First-principles data

Cd$_3$ZnHg$_2$SSe$_5$ [P3m1] / RPBE / V/N 30 A^3/atom
cadmium cobalt oxide (CdCoO$_2$) [Pmc2$_1$] / DFT-PBEsol / V/N 14 A^3/atom
Zn2PBr [R-3m] / MACE-MPA-0 (machine-learned potential) / V/N 20 A^3/atom
magnesium zinc oxide (MgZn$_2$O$_3$) [P6$_3$mc] / PBE0 / computed band-gap energy 3.7 eV [measured: MgZn2O3 (alloy, P63mc): band gap = 3.99 eV (film, optical transmission)]
lead ruthenium niobium oxide (Pb$_2$RuNbO$_6$) [P4/mmm], on the lattice of Ba2RuNbO6 / DFT-PBE (remark: doubtful) / electron spin polarization in an energy window around E$_F$ -54.60 %
Al$_3$In$_3$PAs$_5$ [P3m1], +3% biaxial strain in the (0001) plane / PBE+D3 / computed band-gap energy 0.5 eV
AlB$_2$N$_3$ [P3m1] / DFT-PBE / V/N 8 A^3/atom
titanium molybdenum nitride (TiMoN$_2$) [P4/mmm] / DFT-PBEsol / V/N 10 A^3/atom